Computed values

Q: What does r2SCAN give for LiYCo₂Ni₂ in Imm2, #44?
A: The volume is 13.9 Å³/atom.

Task: estimate the r2SCAN result for SrGaSn in P-6m2.
Answer: volume 28.7 Å³/atom
Experimentally, SrGaSn (P63/mmc) has a volume of 27.91 Å³/atom (diffraction).

Task: estimate the r2SCAN+U result for CdNi2F9 in P3.
Answer: density 4.58 g/cm³

Q: What does r2SCAN+rVV10 give for Rb₂K₇Cl₁₁ in P2/m, #10?
A: The volume is 33.1 Å³/atom.

Task: estimate the HSE06 result for ThCN in C2/m, #12.
Answer: calculated band gap 2.46 eV

Q: What does HSE06 give for NaPO3 in P31?
A: The formation energy is -2.27 eV/atom.
As measured, NaPO3 (phase not stated) has a formation enthalpy of -288.6 kcal/mol (298 K).

Q: What does r2SCAN give for Li2PbO2 in P21/m?
A: The net magnetic moment is 0.00 μB/atom.

Task: estimate the r2SCAN result for TaRe2B6 in R-3m (no spin).
Answer: density 12.27 g/cm³, cohesive energy 7.20 eV/atom and states at Fermi level 0.19 per eV per atom

Q: What does r2SCAN+U give for Ba₄Cu₃CrO₈ in P4₂/mmc, #131?
A: The largest atomic moment is 2.48 μB, the magnetisation is 0.00 T and the lead of parallel spins over the best other order is -30 meV per magnetic atom.

Q: What does r2SCAN give for Ca3ScBN4 in C2/m?
A: The density is 3.08 g/cm³, the energy above competing phases is 43 meV/atom and the cohesive energy is 5.39 eV/atom.

Q: What does r2SCAN give for Sc2Ni in Pnma?
A: The formation energy is -0.34 eV/atom.

Q: What does r2SCAN+U give for Cr₂O₃(AsO₄) in P2₁, #4 (remark: the magnetic order is undecided)?
A: The largest atomic moment is 2.30 μB, the magnetisation is 0.24 T and the lead of parallel spins over the best other order is 1 meV per magnetic atom.